DFT results

Formula & Symmetry & Theory & ΔE$_{f}$ [eV/atom] & experimental value \\
\hline
B2 CaPd & - & PBE & -0.7 & - \\
orthorhombic YNiIr$_{2}$B$_{2}$ & Cmmm & r2SCAN & -0.7 & - \\
tetragonal Sr$_{3}$Sc$_{2}$O$_{5}$Cl$_{2}$ & I4/mmm & r²SCAN+rVV10 & -3.4 & - \\
tetragonal CaYPb & I4/mmm & PBE & -0.5 & - \\
BiGaO3 & Pcca & r2SCAN & -1.7 & - \\
hexagonal MgRh$_{6}$As$_{4}$ & P$\bar{6}$m2 & r2SCAN & -0.6 & - \\
orthorhombic TlAgTe & Pnma & r²SCAN+rVV10 & -0.2 & formation enthalpy -0.2197 eV/atom (298 K, EMF) \\
cubic LiPtAl$_{2}$ & Fm$\bar{3}$m & r²SCAN+rVV10 & -0.9 & - \\
cubic Rb$_{4}$K$_{4}$I$_{7}$Br & P$\bar{4}$3m & r²SCAN+rVV10 & -1.7 & - \\
orthorhombic ThPd$_{2}$ & Cmcm & r2SCAN & -0.9 & - \\
orthorhombic LaTh$_{2}$Se$_{4}$ & Cmmm & r2SCAN & -2.0 & - \\
orthorhombic Na$_{3}$TlI$_{4}$ & Cmmm & r²SCAN+rVV10 & -1.3 & - \\
Ca2Pb & Pnma & rev-vdW-DF2 & -0.6 & formation enthalpy -212 kJ/mol (298 K) \\
Ca3Al2Ge2 & Immm & PBE & -0.5 & - \\
Nowotny–Juza LiMgAs & - & r²SCAN+rVV10 & -0.9 & - \\
triclinic Tl$_{2}$ZnSe$_{4}$ & P1 & vdW-DF-cx & -0.2 & - \\